Relaxed structures from a DFT study of Nb on B's site in BP (F-43m)

They can include metastable forms and reference structures, such as a clean host or a free molecule. Learned potentials proposed many of the starting structures, and made any amorphous part.

A periodic cell (B26NbP27, charge +2), relaxed in r2SCAN with forces of up to 0.21 eV/Å left:
54
Lattice="-6.8043 0 6.8043 0 6.8043 6.8043 -6.8043 6.8043 0" pbc="T T T"
B -4.56 4.562 0.012
Nb -0.453 0.468 0.516
B -4.515 2.257 2.259
B -6.756 4.454 2.318
B -2.256 4.515 2.26
B -4.452 6.751 2.321
P -3.386 3.387 3.38
P -5.657 5.657 3.397
P -7.906 7.91 3.404
B -6.763 2.302 4.466
B -2.255 2.257 4.512
B -9.066 4.535 4.536
B -4.521 4.518 4.522
B -6.781 6.783 4.536
B -2.303 6.758 4.467
B -4.534 9.069 4.538
B -4.561 0.014 4.559
B -0.01 4.564 4.56
P -5.662 3.402 5.648
P -3.404 5.66 5.647
P -10.177 7.921 5.642
P -7.919 10.179 5.643
P -7.927 5.661 5.656
P -5.66 7.928 5.657
B -4.461 2.314 6.741
B -2.313 4.462 6.74
B -6.784 4.532 6.787
B -9.055 6.795 6.796
B -4.53 6.785 6.787
B -6.794 9.056 6.796
P -7.914 3.409 7.906
P -10.179 5.654 7.917
P -5.662 5.664 7.921
P -7.925 7.926 7.92
P -3.406 7.918 7.905
P -10.201 10.203 7.939
P -5.654 10.181 7.917
P -12.126 8.11 8.11
P -8.11 12.13 8.103
B -4.538 4.541 9.072
B -6.794 6.795 9.057
B -13.578 9.091 9.09
B -9.054 9.056 9.065
B -9.086 13.584 9.086
P -7.922 5.654 10.175
P -10.193 7.934 10.206
P -5.654 7.926 10.175
P -12.462 10.238 10.23
P -7.931 10.194 10.204
P -10.235 12.466 10.229
P -8.079 8.075 12.167
P -10.231 10.234 12.457
P -12.55 12.558 12.529
B -9.09 9.091 13.574

A periodic cell (B26NbP27, charge -2, atomic moments summing to 1.3 μB), relaxed in r2SCAN with forces of up to 0.37 eV/Å left:
54
Lattice="-6.8043 0 6.8043 0 6.8043 6.8043 -6.8043 6.8043 0" pbc="T T T"
B -2.302 2.303 0.073
B -4.516 2.246 2.278
B -6.792 4.545 2.28
B -2.245 4.518 2.277
B -9.062 6.77 2.309
B -4.547 6.794 2.279
B -6.768 9.065 2.31
P -3.385 3.387 3.415
P -5.654 5.654 3.4
P -7.914 7.916 3.412
B -6.699 2.312 4.522
B -2.315 6.704 4.52
B -11.305 6.77 4.543
B -6.769 11.308 4.543
B -9.048 4.535 4.566
B -4.521 4.521 4.572
B -6.781 6.784 4.558
B -9.049 9.051 4.558
B -4.533 9.053 4.565
P -5.63 3.377 5.695
P -3.377 5.633 5.694
P -7.913 5.657 5.69
P -10.189 7.922 5.685
P -5.654 7.916 5.69
P -7.919 10.193 5.685
B -6.776 4.51 6.831
B -9.056 6.786 6.831
B -4.509 6.779 6.831
B -11.297 9.07 6.847
B -6.784 9.059 6.831
B -9.068 11.298 6.847
P -10.209 5.657 7.949
P -10.177 10.179 7.949
P -5.655 10.212 7.95
P -7.915 3.369 7.953
P -5.644 5.647 7.959
P -7.918 7.921 7.958
P -3.368 7.917 7.954
P -12.422 7.97 7.976
P -7.968 12.418 7.981
B -6.782 6.785 9.106
B -9.049 9.052 9.1
B -11.312 11.315 9.101
P -7.923 5.639 10.222
P -10.22 7.893 10.203
P -5.635 7.924 10.224
P -12.462 10.186 10.224
P -7.888 10.218 10.207
P -10.182 12.464 10.225
P -8.481 8.481 11.894
P -12.439 12.441 12.432
P -10.215 10.218 12.508
Nb -7.235 7.226 13.236
B -11.344 11.345 13.606

A periodic cell (B26NbP27, charge -4), relaxed in r2SCAN with forces of up to 0.19 eV/Å left:
54
Lattice="-6.8043 0 6.8043 0 6.8043 6.8043 -6.8043 6.8043 0" pbc="T T T"
B -4.543 4.54 0.084
B -4.557 2.288 2.277
B -6.839 4.54 2.314
B -9.033 6.794 2.257
B -4.542 6.839 2.308
B -6.794 9.035 2.255
P -3.411 3.414 3.41
P -5.681 5.682 3.415
P -7.942 7.944 3.391
B -4.498 0.096 4.507
B -6.84 2.304 4.543
B -0.094 4.494 4.505
B -9.077 4.551 4.562
B -4.548 4.554 4.561
B -6.816 6.818 4.557
B -9.077 9.079 4.567
B -4.552 9.075 4.562
P -5.679 3.403 5.678
P -7.951 5.686 5.686
P -3.396 5.682 5.682
P -5.686 7.949 5.685
P -10.227 7.966 5.681
P -7.963 10.228 5.683
B -6.814 4.543 6.828
B -9.098 6.826 6.831
B -4.539 6.816 6.829
B -11.34 9.091 6.846
B -6.823 9.1 6.831
B -9.087 11.34 6.849
P -7.946 3.385 7.942
P -12.451 7.917 7.933
P -3.381 7.948 7.942
P -10.224 10.225 7.936
P -7.91 12.446 7.939
P -10.243 5.688 7.953
P -5.681 5.683 7.96
P -7.958 7.958 7.957
P -5.688 10.247 7.953
B -4.549 4.547 9.093
B -9.088 4.564 9.08
B -6.822 6.825 9.106
B -9.094 9.095 9.101
P -7.962 5.688 10.224
P -10.223 7.941 10.221
P -5.685 7.967 10.224
P -12.524 10.181 10.193
P -7.945 10.223 10.221
P -10.182 12.522 10.193
B -9.097 6.845 11.349
P -11.92 11.916 11.869
P -7.942 7.955 12.439
P -10.208 10.209 12.517
Nb -13.184 13.183 13.143
B -9.062 9.069 13.582

A periodic cell (B26NbP27, charge -3, atomic moments summing to 0.6 μB), relaxed in r2SCAN with forces of up to 0.18 eV/Å left:
54
Lattice="-6.8043 0 6.8043 0 6.8043 6.8043 -6.8043 6.8043 0" pbc="T T T"
B -2.269 2.257 0.089
B -4.519 2.245 2.281
B -2.246 4.521 2.278
B -6.802 4.569 2.26
B -9.068 6.767 2.311
B -4.562 6.805 2.265
B -6.768 9.066 2.307
P -3.389 3.389 3.412
P -5.66 5.662 3.395
P -7.923 7.923 3.412
B -6.704 2.322 4.509
B -2.319 6.709 4.517
B -11.304 6.771 4.547
B -9.052 4.533 4.564
B -4.525 4.528 4.571
B -6.788 6.79 4.56
B -9.055 9.058 4.564
B -4.532 9.057 4.564
B -6.77 11.311 4.55
P -5.635 3.385 5.689
P -3.386 5.639 5.691
P -7.918 5.658 5.689
P -10.198 7.926 5.684
P -5.657 7.923 5.692
P -7.924 10.205 5.687
B -6.783 4.511 6.836
B -9.061 6.791 6.832
B -4.513 6.784 6.839
B -11.311 9.071 6.85
B -6.79 9.067 6.833
B -9.072 11.317 6.851
P -10.216 5.656 7.944
P -10.186 10.188 7.942
P -5.654 10.221 7.945
P -7.918 3.365 7.958
P -5.649 5.65 7.963
P -7.922 7.928 7.961
P -3.371 7.919 7.964
P -12.472 7.962 7.955
P -7.961 12.481 7.952
B -6.787 6.788 9.113
B -9.058 9.063 9.097
B -11.317 11.318 9.109
P -7.924 5.649 10.232
P -10.229 7.895 10.195
P -5.645 7.925 10.233
P -12.47 10.188 10.226
P -7.886 10.236 10.192
P -10.186 12.47 10.227
P -8.48 8.493 11.867
P -12.44 12.44 12.434
P -10.193 10.197 12.514
Nb -7.217 7.219 13.146
B -11.336 11.337 13.588

A periodic cell (B26NbP27, charge -1, atomic moments summing to 0.7 μB), relaxed in r2SCAN with forces of up to 0.57 eV/Å left:
54
Lattice="-6.8043 0 6.8043 0 6.8043 6.8043 -6.8043 6.8043 0" pbc="T T T"
B -2.345 2.305 0.04
B -4.525 2.253 2.276
B -6.783 4.537 2.288
B -2.254 4.504 2.267
B -9.08 6.771 2.317
B -4.505 6.772 2.303
B -6.786 9.027 2.276
P -3.387 3.382 3.41
P -5.644 5.65 3.404
P -7.917 7.9 3.41
B -6.69 2.321 4.527
B -2.295 6.693 4.533
B -9.045 9.049 4.546
B -4.538 9.044 4.546
B -6.79 11.308 4.53
B -9.053 4.534 4.555
B -4.508 4.52 4.572
B -11.328 6.789 4.55
B -6.778 6.777 4.553
P -5.618 3.381 5.701
P -3.374 5.631 5.702
P -7.913 5.65 5.68
P -10.178 7.922 5.677
P -5.654 7.913 5.681
P -7.92 10.186 5.679
B -6.776 4.508 6.821
B -9.05 6.782 6.822
B -4.517 6.775 6.826
B -11.251 9.09 6.839
B -6.784 9.055 6.822
B -9.061 11.295 6.844
B -4.572 11.369 6.802
P -7.925 3.361 7.923
P -10.199 5.648 7.938
P -7.916 7.918 7.949
P -3.391 7.918 7.95
P -5.663 10.209 7.944
P -5.649 5.645 7.953
P -12.298 7.97 7.998
P -10.156 10.189 7.957
P -7.979 12.386 8.012
B -6.786 6.785 9.096
B -9.035 9.048 9.099
B -11.318 11.312 9.091
P -7.927 5.631 10.203
P -10.193 7.889 10.214
P -5.641 7.932 10.213
P -12.468 10.176 10.201
P -7.885 10.218 10.207
P -10.208 12.461 10.232
P -8.445 8.458 11.88
P -12.512 12.497 12.432
P -10.239 10.23 12.478
Nb -7.263 7.343 13.487

A periodic cell (B26NbP27, charge -1, atomic moments summing to 1.8 μB), relaxed in r2SCAN with forces of up to 0.33 eV/Å left:
54
Lattice="-6.8043 0 6.8043 0 6.8043 6.8043 -6.8043 6.8043 0" pbc="T T T"
B -2.306 2.308 0.059
B -4.521 2.253 2.278
B -6.784 4.533 2.283
B -2.252 4.521 2.278
B -9.071 6.776 2.312
B -4.529 6.783 2.288
B -6.773 9.075 2.315
P -3.385 3.385 3.411
P -5.659 5.658 3.398
P -7.916 7.918 3.412
B -6.732 2.306 4.505
B -2.306 6.73 4.504
B -11.307 6.776 4.542
B -6.774 11.309 4.542
B -9.052 4.535 4.563
B -4.522 4.521 4.555
B -6.785 6.787 4.554
B -9.051 9.052 4.556
B -4.532 9.056 4.564
P -5.64 3.383 5.69
P -3.385 5.639 5.689
P -7.918 5.659 5.684
P -10.19 7.921 5.682
P -5.657 7.921 5.684
P -7.92 10.193 5.682
B -6.783 4.516 6.825
B -9.057 6.789 6.826
B -4.514 6.786 6.824
B -11.295 9.075 6.835
B -6.788 9.06 6.825
B -9.075 11.296 6.835
P -10.205 5.657 7.942
P -10.184 10.184 7.948
P -5.657 10.208 7.942
P -7.915 3.379 7.953
P -5.649 5.652 7.954
P -7.92 7.923 7.952
P -3.379 7.918 7.954
P -12.372 8.004 8.026
P -8.003 12.377 8.018
B -6.786 6.788 9.095
B -9.05 9.055 9.091
B -11.319 11.323 9.099
P -7.919 5.643 10.214
P -10.219 7.902 10.198
P -5.642 7.92 10.215
P -12.462 10.194 10.226
P -7.896 10.221 10.2
P -10.19 12.467 10.226
P -8.448 8.446 11.933
P -12.418 12.421 12.422
P -10.217 10.222 12.507
Nb -7.155 7.152 13.338
B -11.337 11.337 13.607

A periodic cell (B26NbP27, charge +1, atomic moments summing to 0.6 μB), relaxed in r2SCAN with forces of up to 0.16 eV/Å left:
54
Lattice="-6.8043 0 6.8043 0 6.8043 6.8043 -6.8043 6.8043 0" pbc="T T T"
Nb -0.564 0.533 0.544
B -6.748 4.436 2.322
B -4.452 6.76 2.322
P -3.376 3.381 3.375
P -5.646 5.648 3.395
P -7.906 7.905 3.41
B -9.067 4.536 4.536
B -4.508 4.514 4.527
B -6.774 6.777 4.535
B -9.057 9.056 4.519
B -4.576 0.005 4.572
B -0.007 4.572 4.568
P -5.65 3.389 5.648
P -3.385 5.655 5.649
P -10.186 7.922 5.65
P -7.919 10.184 5.649
P -7.925 5.659 5.656
P -5.655 7.925 5.656
B -4.466 2.305 6.771
B -6.776 4.527 6.782
B -11.387 4.584 6.803
B -9.056 6.794 6.796
B -4.521 6.779 6.782
B -6.789 9.053 6.797
B -9.102 11.273 6.771
P -7.909 3.403 7.892
P -10.187 5.654 7.916
P -5.655 5.658 7.917
P -7.925 7.926 7.921
P -3.39 7.907 7.89
P -10.2 10.204 7.937
P -5.644 10.18 7.917
P -12.171 8.061 8.09
P -8.059 12.14 8.115
B -9.056 4.51 9.053
B -6.788 6.793 9.052
B -13.571 9.091 9.099
B -9.054 9.058 9.067
B -4.497 9.053 9.051
B -11.34 11.342 9.078
B -9.089 13.558 9.104
P -7.922 5.653 10.172
P -10.195 7.932 10.204
P -5.643 7.924 10.167
P -12.471 10.239 10.231
P -7.923 10.194 10.203
P -10.243 12.472 10.241
B -9.099 6.768 11.265
B -11.34 9.073 11.34
B -6.754 9.101 11.251
P -8.074 8.101 12.134
P -10.247 10.252 12.458
P -12.585 12.586 12.56
B -9.095 9.104 13.525

A periodic cell (B26NbP27, charge -1, atomic moments summing to 1.9 μB), relaxed in r2SCAN with forces of up to 0.35 eV/Å left:
54
Lattice="-6.8043 0 6.8043 0 6.8043 6.8043 -6.8043 6.8043 0" pbc="T T T"
B -2.304 0.067 2.296
B -6.739 4.502 2.297
P -3.394 3.412 3.369
P -5.652 5.693 3.363
P -7.917 7.955 3.363
B -2.255 2.272 4.512
B -9.065 4.542 4.544
B -4.534 4.549 4.512
B -6.793 6.816 4.509
P -5.667 3.404 5.637
P -7.928 5.681 5.645
P -3.398 5.692 5.626
P -10.204 7.944 5.637
P -5.66 7.95 5.637
P -7.918 10.215 5.628
B -2.31 4.497 6.711
B -4.541 2.267 6.763
B -6.794 4.545 6.78
B -9.063 6.816 6.781
B -4.528 6.812 6.783
B -6.798 9.084 6.782
Nb -7.192 13.222 7.206
P -7.927 3.41 7.903
P -10.199 5.68 7.903
P -5.665 5.677 7.909
P -7.93 7.945 7.91
P -3.391 7.954 7.9
P -10.235 10.177 7.89
P -5.657 10.22 7.9
P -12.406 8.007 7.966
P -8.527 11.888 8.488
B -9.061 4.548 9.044
B -4.533 9.078 9.046
B -6.782 2.304 9.063
B -4.544 4.542 9.055
B -11.305 6.826 9.062
B -6.795 6.813 9.053
B -9.066 9.065 9.056
P -7.93 5.678 10.179
P -10.193 7.935 10.175
P -5.663 7.947 10.185
P -12.478 10.221 10.174
P -7.914 10.188 10.214
P -10.226 12.497 10.216
B -6.777 4.532 11.299
B -9.079 6.831 11.299
B -4.533 6.809 11.33
B -11.33 9.084 11.312
B -6.802 9.076 11.331
P -7.983 7.99 12.394
P -12.422 12.434 12.395
P -10.2 10.214 12.454
B -9.077 9.102 13.565
B -11.312 11.336 13.564

A periodic cell (B26NbP27, charge -1, atomic moments summing to 0.7 μB), relaxed in r2SCAN with forces of up to 0.65 eV/Å left:
54
Lattice="-6.8043 0 6.8043 0 6.8043 6.8043 -6.8043 6.8043 0" pbc="T T T"
B -2.278 0.069 2.308
B -6.73 4.54 2.332
P -3.394 3.414 3.377
P -5.635 5.699 3.379
P -7.913 7.961 3.37
B -4.521 0.013 4.514
B -6.791 2.282 4.527
B -2.251 2.269 4.513
B -4.534 4.561 4.516
B -6.787 6.821 4.515
B -9.064 4.544 4.555
P -5.659 3.41 5.64
P -3.398 5.689 5.615
P -10.2 7.947 5.638
P -5.659 7.956 5.642
P -7.929 10.216 5.619
P -7.923 5.684 5.651
B -2.323 4.502 6.682
B -4.548 2.257 6.763
B -6.792 4.545 6.782
B -9.063 6.818 6.781
B -4.523 6.812 6.775
B -6.802 9.096 6.78
Nb -7.231 13.155 7.253
P -7.922 3.403 7.906
P -10.202 5.69 7.91
P -5.662 5.679 7.905
P -3.389 7.941 7.911
P -12.43 7.969 7.942
P -7.931 7.951 7.907
P -10.238 10.178 7.874
P -5.674 10.23 7.918
P -8.537 11.871 8.497
B -9.066 4.542 9.039
B -4.541 4.541 9.047
B -6.795 6.816 9.047
B -6.776 2.291 9.057
B -11.304 6.838 9.066
B -9.062 9.078 9.051
B -4.531 9.081 9.052
P -7.936 5.677 10.167
P -10.189 7.946 10.169
P -5.663 7.95 10.181
P -12.474 10.216 10.164
P -7.916 10.199 10.218
P -10.216 12.486 10.209
B -6.784 4.526 11.283
B -9.079 6.833 11.288
B -11.331 9.086 11.313
P -7.956 7.967 12.38
P -12.437 12.451 12.36
P -10.204 10.213 12.461
B -9.069 9.081 13.578
B -11.336 11.351 13.581

A periodic cell (B26NbP27, atomic moments summing to 1.2 μB), relaxed in r2SCAN with forces of up to 0.33 eV/Å left:
54
Lattice="-6.8043 0 6.8043 0 6.8043 6.8043 -6.8043 6.8043 0" pbc="T T T"
B -4.585 4.587 0.001
Nb -0.633 0.632 0.65
P -3.371 3.374 3.366
P -5.644 5.646 3.376
P -7.892 7.894 3.407
B -4.509 4.511 4.516
B -6.767 6.769 4.528
B -9.044 9.046 4.501
B -4.584 0.009 4.587
B -0.006 4.585 4.586
P -5.643 3.377 5.639
P -3.376 5.645 5.639
P -10.176 7.926 5.643
P -7.924 10.179 5.645
P -7.918 5.653 5.651
P -5.652 7.92 5.652
B -6.767 4.522 6.774
B -9.048 6.791 6.792
B -4.518 6.77 6.776
B -11.256 9.099 6.77
B -6.789 9.05 6.792
B -9.099 11.257 6.774
P -7.895 3.405 7.883
P -10.181 5.653 7.918
P -5.652 5.655 7.915
P -7.925 7.926 7.923
P -3.402 7.899 7.886
P -10.202 10.202 7.931
P -5.652 10.184 7.919
P -12.168 8.064 8.064
P -8.068 12.168 8.069
B -9.046 4.503 9.047
B -4.502 9.049 9.047
B -11.256 6.77 9.109
B -6.788 6.79 9.053
B -13.532 9.107 9.106
B -9.057 9.059 9.068
B -11.337 11.339 9.078
B -6.771 11.257 9.109
B -9.107 13.537 9.11
P -7.925 5.652 10.174
P -10.195 7.924 10.2
P -5.65 7.928 10.174
P -7.92 10.194 10.199
P -12.471 10.254 10.248
P -10.255 12.473 10.252
B -9.091 6.775 11.262
B -11.336 9.07 11.339
B -6.773 9.093 11.262
B -9.068 11.336 11.339
P -8.054 8.056 12.181
P -10.247 10.249 12.461
P -12.602 12.605 12.587
B -9.099 9.103 13.514

A periodic cell (B63NbP64, atomic moments summing to 1.3 μB), relaxed in r2SCAN with forces of up to 0.13 eV/Å left:
128
Lattice="-9.0723 0 9.0723 0 9.0723 9.0723 -9.0723 9.0723 0" pbc="T T T"
B -2.315 2.316 0.002
B -4.535 4.533 0.003
B -6.751 6.751 0.007
B -2.32 0.01 2.321
B -0.002 2.319 2.32
B -2.268 4.538 2.27
B -9.068 6.751 2.324
B -4.535 6.804 2.27
B -6.753 9.076 2.322
P -3.401 3.403 3.403
P -5.672 5.673 3.403
P -7.939 7.944 3.411
P -10.204 10.209 3.41
B -4.538 0.002 4.54
B -9.071 4.532 4.541
B -4.536 4.535 4.538
B -0.002 4.535 4.538
B -11.34 6.802 4.542
B -6.805 6.804 4.54
B -2.268 6.804 4.536
B -9.073 9.072 4.543
B -4.535 9.072 4.54
B -11.34 11.339 4.541
B -6.803 11.34 4.541
P -5.672 3.403 5.672
P -7.939 5.673 5.673
P -3.402 5.673 5.673
P -10.208 7.939 5.674
P -5.671 7.941 5.672
P -12.474 10.208 5.673
P -7.937 10.21 5.673
P -10.206 12.475 5.673
B -6.754 0.009 6.755
B -9.073 2.315 6.76
B -11.342 4.539 6.805
B -6.805 4.538 6.806
B -13.604 6.801 6.806
B -9.072 6.804 6.807
B -4.538 6.804 6.807
B -0.006 6.751 6.752
B -11.34 9.072 6.807
B -6.805 9.071 6.807
B -13.607 11.339 6.807
B -9.073 11.339 6.808
B -4.538 11.34 6.805
B -11.34 13.606 6.807
B -6.803 13.604 6.806
P -7.939 3.411 7.939
P -10.208 5.673 7.939
P -5.672 5.673 7.939
P -12.473 7.939 7.939
P -7.939 7.94 7.94
P -3.41 7.944 7.939
P -14.737 10.209 7.942
P -10.207 10.207 7.94
P -5.672 10.21 7.938
P -12.474 12.475 7.939
P -7.937 12.475 7.939
P -10.204 14.738 7.941
B -6.756 2.318 9.071
B -9.072 4.54 9.074
B -4.538 4.533 9.072
B -11.34 6.804 9.075
B -6.805 6.804 9.074
B -2.322 6.751 9.067
B -13.604 9.072 9.074
B -9.073 9.071 9.074
B -4.541 9.072 9.075
B -11.34 11.339 9.074
B -6.805 11.339 9.075
B -9.073 13.603 9.074
Nb -9.069 18.088 9.088
P -10.207 3.412 10.208
P -12.475 5.672 10.208
P -7.938 5.674 10.209
P -14.735 7.944 10.208
P -10.206 7.94 10.207
P -5.673 7.939 10.209
P -12.473 10.209 10.209
P -7.939 10.207 10.207
P -3.409 10.209 10.205
P -14.718 12.502 10.205
P -10.208 12.474 10.209
P -5.671 12.475 10.207
P -12.504 14.715 10.202
P -7.942 14.737 10.206
P -16.829 10.4 10.39
P -10.417 16.809 10.415
B -6.804 4.54 11.344
B -9.073 6.804 11.342
B -4.541 6.802 11.343
B -11.34 9.071 11.342
B -6.805 9.072 11.341
B -13.605 11.34 11.345
B -9.072 11.339 11.341
B -4.539 11.339 11.342
B -11.341 13.605 11.344
B -6.805 13.605 11.342
P -10.207 5.673 12.475
P -12.475 7.941 12.476
P -7.938 7.939 12.474
P -14.716 10.202 12.502
P -10.208 10.209 12.474
P -5.672 10.208 12.475
P -17.015 12.503 12.501
P -12.474 12.476 12.475
P -7.94 12.475 12.475
P -14.742 14.744 12.475
P -10.199 14.715 12.506
P -12.504 17.017 12.504
B -6.804 6.801 13.605
B -9.072 9.072 13.606
B -11.342 11.34 13.607
B -6.805 11.339 13.608
B -13.608 13.608 13.611
P -10.207 7.944 14.736
P -12.498 10.204 14.72
P -7.942 10.209 14.737
P -14.743 12.476 14.744
P -10.204 12.499 14.722
P -17.015 14.716 14.715
P -12.473 14.745 14.744
P -14.716 17.014 14.717
B -11.389 9.077 15.83
P -10.377 10.385 16.843
P -16.807 16.813 16.807
P -12.498 12.5 17.016
P -14.714 14.716 17.018

A periodic cell (B63NbP64, charge +2), relaxed in r2SCAN with forces of up to 0.15 eV/Å left:
128
Lattice="-9.0723 0 9.0723 0 9.0723 9.0723 -9.0723 9.0723 0" pbc="T T T"
B -4.552 4.552 0.007
B -6.84 6.842 0.029
Nb -0.508 0.511 0.504
B -4.533 2.27 2.274
B -6.797 4.528 2.275
B -2.271 4.534 2.273
B -9.04 6.718 2.348
B -4.527 6.797 2.275
B -6.713 9.041 2.352
P -3.4 3.4 3.402
P -5.667 5.667 3.403
P -7.932 7.932 3.426
P -10.191 10.191 3.422
B -6.796 2.274 4.529
B -2.272 2.271 4.535
B -9.062 4.535 4.539
B -4.534 4.535 4.535
B -6.796 6.796 4.545
B -2.273 6.796 4.529
B -4.535 9.061 4.538
B -4.552 0.002 4.554
B -0.004 4.551 4.553
B -11.343 6.801 4.554
B -9.063 9.063 4.551
B -6.802 11.344 4.555
P -5.665 3.403 5.668
P -7.938 5.67 5.673
P -3.401 5.666 5.668
P -10.209 7.936 5.682
P -5.671 7.937 5.673
P -12.473 10.201 5.672
P -7.938 10.208 5.682
P -10.203 12.472 5.671
B -9.04 2.346 6.719
B -2.349 9.041 6.715
B -6.844 0.027 6.846
B -4.527 2.274 6.798
B -6.796 4.545 6.798
B -2.273 4.528 6.799
B -11.344 4.552 6.804
B -13.628 6.819 6.821
B -9.069 6.805 6.806
B -4.543 6.796 6.798
B -0.027 6.843 6.843
B -11.34 9.074 6.81
B -6.805 9.069 6.807
B -9.075 11.341 6.81
B -4.553 11.345 6.804
B -6.82 13.627 6.822
P -7.93 3.423 7.932
P -10.208 5.68 7.938
P -5.67 5.67 7.941
P -12.476 7.941 7.944
P -7.939 7.939 7.941
P -3.424 7.932 7.933
P -14.724 10.211 7.936
P -10.206 10.206 7.943
P -5.68 10.208 7.939
P -12.472 12.473 7.939
P -7.943 12.476 7.944
P -10.211 14.726 7.936
B -6.718 2.345 9.041
B -2.345 6.72 9.041
B -4.536 4.535 9.065
B -9.061 4.55 9.062
B -11.34 6.808 9.075
B -6.804 6.805 9.071
B -13.601 9.078 9.08
B -9.072 9.073 9.074
B -4.55 9.062 9.065
B -11.34 11.342 9.074
B -6.808 11.341 9.076
B -9.077 13.604 9.079
P -10.19 3.424 10.192
P -12.471 5.67 10.204
P -7.936 5.68 10.21
P -14.724 7.934 10.213
P -10.206 7.94 10.207
P -5.68 7.936 10.21
P -12.468 10.209 10.211
P -7.941 10.206 10.208
P -3.421 10.191 10.193
P -14.707 12.516 10.216
P -10.208 12.47 10.21
P -5.67 12.472 10.205
P -12.516 14.706 10.214
P -7.934 14.726 10.213
P -16.675 10.373 10.377
P -10.371 16.681 10.374
B -6.801 4.552 11.345
B -9.074 6.808 11.342
B -4.552 6.8 11.345
B -11.34 9.072 11.342
B -6.808 9.074 11.342
B -13.598 11.346 11.346
B -9.072 11.341 11.342
B -11.343 13.602 11.345
B -18.119 11.36 11.36
B -11.361 18.118 11.361
P -10.202 5.67 12.474
P -12.471 7.936 12.473
P -7.942 7.941 12.478
P -14.703 10.218 12.52
P -10.209 10.209 12.47
P -5.67 10.201 12.475
P -16.994 12.5 12.502
P -12.48 12.482 12.482
P -7.937 12.473 12.474
P -10.213 14.705 12.519
P -14.755 14.754 12.498
P -12.501 16.993 12.503
B -6.819 6.819 13.63
B -9.078 9.078 13.603
B -11.344 11.346 13.6
B -13.616 13.617 13.618
P -10.211 7.934 14.726
P -12.518 10.218 14.705
P -7.933 10.211 14.726
P -10.215 12.516 14.708
P -14.755 12.496 14.757
P -17.025 14.77 14.773
P -12.495 14.754 14.758
P -14.772 17.024 14.774
P -10.374 10.373 16.678
P -12.5 12.501 16.997
P -14.77 14.77 17.026
P -17.105 17.103 17.109
B -11.359 11.361 18.122

A periodic cell (B63NbP64, atomic moments summing to 1.3 μB), relaxed in r2SCAN with forces of up to 0.14 eV/Å left:
128
Lattice="-9.0723 0 9.0723 0 9.0723 9.0723 -9.0723 9.0723 0" pbc="T T T"
B -2.32 2.32 0.006
B -4.535 4.536 0.003
B -6.753 6.754 0.003
B -2.319 0.002 2.321
B -4.539 2.268 2.269
B -0.003 2.32 2.322
B -6.805 4.535 2.269
B -2.268 4.539 2.269
B -9.071 6.754 2.322
B -4.534 6.805 2.269
B -6.752 9.069 2.323
P -3.402 3.401 3.403
P -5.671 5.67 3.403
P -7.94 7.938 3.412
P -10.206 10.204 3.411
B -6.805 2.268 4.536
B -9.072 4.536 4.539
B -4.537 4.537 4.538
B -0.001 4.536 4.537
B -11.341 6.805 4.542
B -6.805 6.805 4.54
B -2.268 6.805 4.536
B -13.609 9.072 4.538
B -9.072 9.073 4.541
B -4.536 9.07 4.538
B -11.341 11.341 4.54
B -6.804 11.342 4.543
P -5.671 3.401 5.673
P -7.939 5.669 5.672
P -3.401 5.67 5.673
P -10.206 7.938 5.674
P -5.671 7.937 5.673
P -12.475 10.205 5.672
P -7.938 10.206 5.674
P -10.206 12.474 5.672
B -6.754 0.002 6.755
B -9.07 2.321 6.755
B -11.342 4.541 6.806
B -6.805 4.539 6.807
B -13.606 6.805 6.806
B -9.072 6.805 6.806
B -4.539 6.805 6.807
B -0.002 6.754 6.755
B -11.34 9.073 6.806
B -6.805 9.072 6.806
B -2.321 9.069 6.755
B -13.607 11.34 6.806
B -9.073 11.341 6.806
B -4.541 11.342 6.806
B -11.34 13.607 6.806
B -6.805 13.605 6.806
P -7.94 3.408 7.942
P -10.206 5.671 7.94
P -5.67 5.669 7.941
P -12.473 7.938 7.94
P -7.938 7.938 7.94
P -3.41 7.938 7.943
P -14.737 10.204 7.942
P -10.207 10.206 7.94
P -5.672 10.206 7.94
P -12.475 12.474 7.941
P -7.939 12.472 7.94
P -10.205 14.736 7.942
B -6.753 2.321 9.073
B -9.073 4.54 9.075
B -4.537 4.536 9.075
B -11.34 6.805 9.074
B -6.805 6.805 9.074
B -2.32 6.754 9.074
B -13.606 9.073 9.074
B -9.073 9.073 9.074
B -4.539 9.073 9.075
B -11.34 11.341 9.074
B -6.805 11.341 9.074
B -9.073 13.607 9.074
Nb -9.072 18.139 9.071
P -10.205 3.408 10.208
P -12.474 5.67 10.207
P -7.938 5.671 10.208
P -14.736 7.938 10.207
P -10.207 7.938 10.208
P -5.672 7.938 10.208
P -12.473 10.206 10.208
P -7.938 10.206 10.208
P -3.408 10.204 10.208
P -14.716 12.5 10.205
P -10.206 12.472 10.208
P -5.67 12.473 10.208
P -12.502 14.715 10.204
P -7.94 14.736 10.207
P -16.818 10.397 10.403
P -10.396 16.821 10.399
B -6.804 4.541 11.343
B -9.073 6.805 11.342
B -4.54 6.805 11.343
B -11.34 9.073 11.342
B -6.805 9.073 11.342
B -13.604 11.342 11.344
B -9.072 11.341 11.342
B -11.341 13.605 11.343
P -10.206 5.669 12.476
P -12.474 7.937 12.476
P -7.938 7.938 12.475
P -14.715 10.203 12.505
P -10.207 10.206 12.475
P -5.67 10.204 12.477
P -17.014 12.5 12.504
P -12.474 12.474 12.476
P -7.938 12.474 12.476
P -14.743 14.744 12.476
P -10.202 14.715 12.504
P -12.501 17.016 12.503
B -6.804 6.805 13.608
B -9.073 9.073 13.608
B -11.342 11.342 13.607
B -13.609 13.61 13.611
P -10.205 7.938 14.738
P -12.502 10.203 14.718
P -7.939 10.204 14.739
P -14.743 12.474 14.746
P -10.203 12.5 14.718
P -17.016 14.715 14.718
P -12.474 14.743 14.745
P -14.716 17.016 14.718
P -10.399 10.396 16.821
P -16.819 16.818 16.821
P -12.501 12.5 17.016
P -14.715 14.714 17.018
